According to rev-vdW-DF2, ZrSSe (P3m1) (lattice fixed to that of SnSSe) has a shear modulus (Hill average) of 22.74 GPa, a Young's modulus (Hill average) of 54.51 GPa, an elastic constant C11 of 104.3 GPa, an elastic constant C12 of 17.53 GPa and an elastic constant C13 of 7.83 GPa.

At the MACE-MPA-0 (machine-learned potential) level, Ta2WTiO8 (Pm) (remark: doubtful: it relaxed to a cell whose proportions differ from the given one's by over 8%) shows a shear modulus (Hill average) of 59.17 GPa, a Young's modulus (Hill average) of 158.9 GPa, a Poisson's ratio (Hill average) of 0.343, a longitudinal speed of sound in a polycrystal of 5.461 km/s, a transverse speed of sound in a polycrystal of 2.672 km/s and an elastic Debye temperature of 389.8 K.

According to PBE+D3(BJ), gamma-GaSe (R3m) has a shear modulus (Hill average) of 19.52 GPa, a Young's modulus (Hill average) of 48.50 GPa and an energy relative to the P-6m2 structure of -0.66 meV/atom.

At the PET-OMat-S (machine-learned potential) level, HfTa4W2C7 (R3m) shows a shear modulus (Hill average) of 184.4 GPa, a Young's modulus (Hill average) of 461.8 GPa, an elastic constant C11 of 536.8 GPa, an elastic constant C12 of 181.7 GPa, an elastic constant C13 of 209.6 GPa and an elastic constant C33 of 519.4 GPa.

At the MACE-MPA-0 (machine-learned potential) level, Zr2HfSiO8 (Cmm2) shows a shear modulus (Hill average) of 102.5 GPa, a Young's modulus (Hill average) of 263.7 GPa, a Poisson's ratio (Hill average) of 0.286, a longitudinal speed of sound in a polycrystal of 7.479 km/s, a transverse speed of sound in a polycrystal of 4.097 km/s and an elastic Debye temperature of 598.9 K.

At the GFN1-xTB (tight binding) level, wurtzite InN shows a shear modulus (Hill average) of 28.58 GPa, a Young's modulus (Hill average) of 76.28 GPa, an elastic constant C11 of 118.8 GPa, an elastic constant C12 of 56.96 GPa, an elastic constant C13 of 52.33 GPa and an elastic constant C33 of 130.9 GPa. Experiment gives it a C12 of 104 GPa (298 K). Experiment gives InN (P63mc) a C11 of 225 GPa (film, grazing-incidence inelastic x-ray scattering), a C13 of 108 GPa (film, grazing-incidence inelastic x-ray scattering) and a C33 of 265 GPa (film, grazing-incidence inelastic x-ray scattering).

According to MACE-MPA-0 (machine-learned potential), HfTaNb2N4 (R-3m) has a shear modulus (Hill average) of 79.24 GPa, a Young's modulus (Hill average) of 219.7 GPa, an elastic constant C11 of 438.1 GPa, an elastic constant C12 of 237.5 GPa, an elastic constant C13 of 299.1 GPa and an elastic constant C33 of 346.7 GPa.

At the rigid-ion Morse (force field) level, Zr3GeO8 (C2/m) shows a shear modulus (Hill average) of 123.2 GPa, a Young's modulus (Hill average) of 319.6 GPa, a Poisson's ratio (Hill average) of 0.297, a longitudinal speed of sound in a polycrystal of 8.798 km/s, a transverse speed of sound in a polycrystal of 4.727 km/s and an elastic Debye temperature of 688.2 K.

According to SevenNet-l3i5 (machine-learned potential), Ag2TaNbO6 (R3) has a shear modulus (Hill average) of 22.13 GPa, a Young's modulus (Hill average) of 62.78 GPa, an elastic constant C11 of 185.5 GPa, an elastic constant C12 of 111.7 GPa, an elastic constant C13 of 93.60 GPa and an elastic constant C33 of 187.5 GPa.

At the PET-MAD-S 1.6 (machine-learned potential) level, ZrV3C4 (R-3m) shows a shear modulus (Hill average) of 169.2 GPa, a Young's modulus (Hill average) of 410.4 GPa, an elastic constant C11 of 447.7 GPa, an elastic constant C12 of 120.4 GPa, an elastic constant C13 of 143.8 GPa and an elastic constant C33 of 429.2 GPa.

At the PET-OMat-S (machine-learned potential) level, ordered HgS0.5Te0.5 (P-4m2) shows a shear modulus (Hill average) of 13.19 GPa, a Young's modulus (Hill average) of 35.74 GPa, an elastic constant C11 of 67.15 GPa, an elastic constant C12 of 22.49 GPa, an elastic constant C13 of 35.38 GPa and an elastic constant C33 of 50.10 GPa.

According to MACE-MPA-0 (machine-learned potential), Sc4GaAlAs6 (P3m1) has a shear modulus (Hill average) of 13.64 GPa, a Young's modulus (Hill average) of 38.05 GPa, an elastic constant C11 of 79.00 GPa, an elastic constant C12 of 46.57 GPa, an elastic constant C13 of 52.21 GPa and an elastic constant C33 of 84.96 GPa.

According to PET-OMat-S (machine-learned potential), Sr3SeTe2 (P-6m2) has a shear modulus (Hill average) of 19.37 GPa, a Young's modulus (Hill average) of 48.81 GPa, an elastic constant C11 of 56.03 GPa, an elastic constant C12 of 22.20 GPa, an elastic constant C13 of 18.95 GPa and an elastic constant C33 of 73.89 GPa.

At the DFT (PBE) level, c-BP shows a shear modulus (Hill average) of 162.2 GPa, a Young's modulus (Hill average) of 364.6 GPa, an elastic constant C11 of 339.7 GPa, an elastic constant C12 of 72.77 GPa and an elastic constant C44 of 184.7 GPa. Measurements on it find a shear modulus of 136 GPa, a Young's modulus of 324 GPa, a C11 of 315 GPa (293 K), a C12 of 100 GPa (zincblende, 298 K, Brillouin scattering) and a C44 of 160 GPa (293 K).

According to PET-OMAD-S (machine-learned potential), Sn2GeS3 (P-3m1) has a shear modulus (Hill average) of 28.91 GPa, a Young's modulus (Hill average) of 75.20 GPa, an elastic constant C11 of 98.95 GPa, an elastic constant C12 of 32.36 GPa, an elastic constant C13 of 54.00 GPa and an elastic constant C33 of 87.89 GPa.

According to SevenNet-0 (machine-learned potential), Zr3Mg (Pm-3n) has a shear modulus (Hill average) of 15.68 GPa, a Young's modulus (Hill average) of 44.02 GPa, an elastic constant C11 of 116.8 GPa, an elastic constant C12 of 55.35 GPa, an elastic constant C44 of 9.65 GPa and a Poisson's ratio (Hill average) of 0.403.

At the MACE-MPA-0 (machine-learned potential) level, Co7FeNi8 (Fmmm) shows a shear modulus (Hill average) of 111.9 GPa, a Young's modulus (Hill average) of 286.8 GPa, a Poisson's ratio (Hill average) of 0.281, a longitudinal speed of sound in a polycrystal of 6.454 km/s, a transverse speed of sound in a polycrystal of 3.560 km/s and an elastic Debye temperature of 530.7 K.

According to DFT (PBE), PbTiO3 (Pm-3m) (lattice fixed to that of PbZrO3) has a shear modulus (Hill average) of 49.66 GPa, a Young's modulus (Hill average) of 122.5 GPa, an elastic constant C11 of 113.0 GPa, an elastic constant C12 of 58.06 GPa and an elastic constant C44 of 73.75 GPa. In the lab, unstrained PbTiO3 (P4mm) shows a Young's modulus of 81 GPa (298 K). In the lab, unstrained PbTiO3 (cubic paraelectric, Pm-3m) shows a C11 of 234 GPa (783 K) and a C44 of 62 GPa (783 K).

At the MACE-MPA-0 (machine-learned potential) level, YInO3 (R3c) shows a shear modulus (Hill average) of 57.42 GPa, a Young's modulus (Hill average) of 152.2 GPa, an elastic constant C11 of 244.7 GPa, an elastic constant C12 of 132.3 GPa, an elastic constant C13 of 97.38 GPa and an elastic constant C33 of 186.8 GPa.

At the PET-OMat-S (machine-learned potential) level, Pd4GeSi3 (Pm) shows a shear modulus (Hill average) of 48.38 GPa, a Young's modulus (Hill average) of 129.8 GPa, a Poisson's ratio (Hill average) of 0.342, a longitudinal speed of sound in a polycrystal of 5.072 km/s, a transverse speed of sound in a polycrystal of 2.487 km/s and an elastic Debye temperature of 333.8 K.

According to MACE-MPA-0 (machine-learned potential), BaSnZr2O6 (Pmm2) has a shear modulus (Hill average) of 60.63 GPa and a Young's modulus (Hill average) of 157.8 GPa.

According to DFT (PBEsol), Ce2TiO6 (P-3m1) has a shear modulus (Hill average) of 82.11 GPa, a Young's modulus (Hill average) of 216.9 GPa, an elastic constant C11 of 298.3 GPa, an elastic constant C12 of 144.7 GPa and an elastic constant C13 of 161.3 GPa.

According to DFT (PBE), wurtzite CdS (P63mc) has a shear modulus (Hill average) of 17.46 GPa, a Young's modulus (Hill average) of 47.29 GPa, an elastic constant C11 of 78.99 GPa, an elastic constant C12 of 45.26 GPa and an elastic constant C13 of 37.95 GPa. Experiment gives CdS (P63mc) a shear modulus of 15 GPa (hexagonal, 293 K, polycrystal average from single-crystal data), a Young's modulus of 42 GPa (hexagonal, polycrystal, 293 K), a C11 of 84.3 GPa (wurtzite), a C12 of 58.1 GPa (hexagonal, single crystal) and a C13 of 51 GPa.

At the DFT (PBEsol) level, Hg2Zn2S3Se (P3m1) shows a shear modulus (Hill average) of 21.51 GPa, a Young's modulus (Hill average) of 58.05 GPa, an elastic constant C11 of 89.55 GPa, an elastic constant C12 of 49.85 GPa and an elastic constant C13 of 45.43 GPa.